formula  symmetry  case  experiment  functional  cell volume per atom [Å³/atom]
Rh2CoAl3  P-3m1  -  -  DFT (PBEsol)  12.6
Cs2NaLiTeSe  I212121  -  -  PBEsol+D3(BJ)  31.5
tetragonal LiBaN  P42/mmc  -  -  r2SCAN meta-GGA  20.6
Mg6SeS5  P-62m  -  -  r2SCAN meta-GGA  18.2
ScAuAg  I4mm  +2% uniaxial strain along [110]  -  HSE06 hybrid DFT  18.8
MgNbGa2  P4/mmm  -  -  r2SCAN meta-GGA  16.5
trigonal Si2GeSn  P3m1  -  -  DFT-LDA  23.2
tetragonal NaLi2GaI4  I4/mmm  -  -  DFT-LDA  28.5
Li2O  Pnma  -  Li2O (Fm-3m): volume = 8.23 Å³/atom (diffraction)  r2SCAN meta-GGA  7.6
chalcopyrite cadmium tin phosphide  I-42d  -  -  HISS  25.0
calcium ferrite-type strontium scandate  -  -  -  DFT (PBEsol)  12.2
monoclinic BaSr2CaSe4  P2/m  -3% uniaxial strain along [100]  -  PET-OMAD-S+D3(BJ) (machine-learned potential)  28.6
Hf2GaSb3  P-4m2  at 1.5 GPa  -  TPSS  21.7
Ca3AuN  Pm-3m  +2.4% uniaxial strain along [001]  unstrained Ca3AuN (Pm-3m): volume = 22.42 Å³/atom (diffraction)  PET-MAD-S 1.6 (machine-learned potential)  22.5
orthorhombic Sn3SiGe4  Pmm2  -  -  HSE06 hybrid DFT  26.8
Fe2SnGe  Fm-3m  -  -  r2SCAN meta-GGA  13.4